First-principles data

When InTiO$_{3}$ (Cmc2$_{1}$) is calculated with r²SCAN+U, the ΔH$_{f}$ is -2.51 eV/atom. We ran r²SCAN+U on BaLaFe$_{3}$O$_{7}$ (Cmm2) and found that its modulus of elasticity in shear is 35 GPa and its elastic modulus (E) is 94 GPa. We ran r2SCAN on Na$_{2}$NiTi$_{6}$N$_{9}$ (C2/m) and found that its calculated minimum direct band gap is 0.64 eV. We ran r2SCAN on Hf$_{3}$V$_{8}$Mn (P-4m2) and found that its magnetic moment is 0.28 μB per atom. When Co$_{2}$N (P-4m2) is calculated with r2SCAN, the atomic volume is 10.0 Å³/atom. Experiment gives Co2N (Pnnm) a volume of 9.52 Å³/atom (diffraction). We ran r2SCAN on Sm$_{4}$AsS$_{3}$ (C2/m) and found that its atomic volume is 23.6 Å³/atom. We ran r²SCAN+rVV10 on La$_{2}$NiSnS$_{6}$ (Pmn2$_{1}$) and found that its ΔH$_{f}$ is -1.50 eV/atom. When YAl$_{2}$ThO$_{5}$N (Pmc2$_{1}$) is calculated with HSE06, the calculated band gap is 4.81 eV.